hexagonal WC, -1% biaxial strain in the (0001) plane by r2SCAN -> atomic volume 10.2 Å3/atom [measured: unstrained WC (P-6m2): volume = 10.38 Å³/atom (300 K, diffraction)]
Cs2Na2PBr [#99] by LDA -> atomic volume 31.8 Å3/atom
LaPtInSi2 [#25], +2% uniaxial strain along [100] by LDA -> Fermi-level density of states 0.372 states/eV per atom
Ru7Ni3 [#38] by PBE -> atomic volume 13.0 Å3/atom
ZrNbB4 [#191] by r2SCAN -> atomic volume 9.7 Å3/atom
Ge7Si [#38], +4.5% shear strain between [001] and [100] by GFN1-xTB (tight binding) -> strain-induced change in total energy 6.110 meV/atom, shear component of the stress tensor 1.791 GPa
Au2Bi [P63/mmc], at 1.5 GPa by PBEsol -> atomic volume 21.0 Å3/atom [measured: Au2Bi (Fd-3m) at ambient pressure: volume = 20.87 Å³/atom (diffraction)]
α-BiFeO3 by PBEsol (remark: not the ground state) -> density of states within about 0.2 eV of the Fermi energy 0.619 states/eV per atom, degree of spin polarisation around EF -64.74 %, maximum spin magnetic moment on a single atom 2.794 Bohr magnetons [measured: ordered moment = 3.8 μB (for Fe, approximate)]
Cd2SSe [P3m1], +1% uniaxial strain along [0001] by PBEsol -> atomic volume 26.4 Å3/atom
CdBrI, 2D sheet by WC (remark: doubtful) -> ionization potential 6.42 eV
TaTi3Si4 [#47], +1.6% biaxial strain in the (001) plane by SCAN -> density of states within about 0.2 eV of the Fermi energy 0.559 states/eV per atom
SrPbRu2O6 [#121], +2.4% biaxial strain in the (100) plane, other dimensions held by MACE-MPA-0 (machine-learned potential) -> strain-induced change in total energy 15.75 meV/atom, average in-plane stress (tensile positive) 7.835 GPa
SnGeO4 [#109], +1.5% biaxial strain in the (001) plane by PBEsol -> atomic volume 11.1 Å3/atom
Co3Ge2 [P-6m2] by PET-OMat-S (machine-learned potential) -> atomic volume 13.0 Å3/atom
bcc Fe [#229], started as Fmmm by MEAM (force field) -> Debye temperature from elastic constants 484.2 K [measured: Debye temperature = 453 K (calorimetric, fit to whole heat capacity curve)]
Bi3SbS2Te4 [#8] by LDA -> lattice constant a 19.49 Å, unit-cell parameter b 4.209 Å, unit-cell parameter c 7.277 Å, density ρ 7.438 g/cm³, mean nearest-neighbour (NN) spacing 2.891 Å, β (conventional cell) 98.20 °
ScB2N3 [#12] by HSE06 (remark: doubtful: the cells may differ in a second way, such as a distortion that only some of them made, so their differences needn't come from the stated change) -> computed minimum vertical band gap 2.843 eV
Cu2Te [#225] by LDA -> atomic volume 18.3 Å3/atom
W2Mo2Se3Te5 [#156], +1.6% biaxial strain in the (0001) plane by LDA (remark: doubtful: the gap is so narrow that the bands may be crossed or inverted) -> computed E_gap 0.05 eV
Na2CuCl3 [#164] by PET-OMAD-S (machine-learned potential) -> atomic volume 19.5 Å3/atom
Ge2SiN4 [#74] by PBE0@PBE -> computed E_gap 4.28 eV
Li4MgPbO4 [#12] by r2SCAN (remark: doubtful: it includes the strain energy of another functional's geometry) -> formation energy from the elements -1.88 eV/atom
ZrVSi2 [#47] by PBEsol -> atomic volume 15.1 Å3/atom
InBAs2 [#115] by LDA -> atomic volume 19.6 Å3/atom
omega-Ti, +1% uniaxial strain along [11-20] by PET-OMAD-S (machine-learned potential) -> strain-induced change in total energy 0.757 meV/atom, uniaxial stress σ (positive in tension) 1.547 GPa
HfCoGa5 [#123] by r2SCAN (remark: doubtful: it includes the strain energy of another functional's geometry) -> formation energy from the elements -0.35 eV/atom
InGaS3 [#155] by PBEsol -> hole effective mass mh* harmonically averaged over directions 0.625 m_e
Hf2ZrTiO8 [#38] by PBE (remark: doubtful) -> average electron effective mass 2.42 m_e
CoAgCu [#44], at 6 GPa by PBEsol -> longest Ag–X distance (X = first-shell neighbor) 2.624 Å, relative volume variation -3.485 %
Zn2STe [#156] by PBE -> computed E_gap 0.31 eV [measured: ZnS0.5Te0.5 (alloy): band gap = 2.36 eV]
NiIr [Imma] by PBE -> total magnetic moment per atom 0.13 μB per atom
ScBN2 [P3m1] by PBEsol -> hole effective mass mh* harmonically averaged over directions 0.961 m_e